Calculated properties

We ran TASK on GaNbO4 [I-4m2] (remark: doubtful) and found that its average electron effective mass is 0.60 m_0.
When D1a Ni4W is calculated with BLYP, the cell volume per atom is 12.2 Å³/atom. Experiment gives it a volume of 11.67 Å³/atom (diffraction).